Simulation summary

compound, space group, case, functional, mean atomic volume [Å³/atom], experimental value
InGaPAs, "Pmm2, No. 25", -, GGA-PBE, 25, -
SiO₂, "Cmce, No. 64", uniaxial [010] strain of +1%, MACE-MPA-0+D3(BJ) (machine-learned potential), 18, "unstrained SiO2 (P3221): volume 12.58 Å³/atom (298 K, diffraction)"
FeNiO₂, "P3m1, No. 156", -, SevenNet-0 (machine-learned potential), 10, -
Li₅PS₄Cl₂, "Amm2, No. 38", -, LAK, 19, -
elpasolite Cs₂NaInCl₆, -, (001)-plane biaxial strain: +0.8%, GGA-PBEsol, 29, -
Ba₂ZrTiO₆, "P4/mmm, No. 123", uniaxial [110] strain of -2%, PET-MAD-S 1.6 (machine-learned potential), 14, -
Cd2Zn2S3Se, Pm, -, GGA-PBE, 24, -
ZrNbO4, R-3m, -0.75% uniaxial strain along [11-20], PET-OMat-S (machine-learned potential), 11, -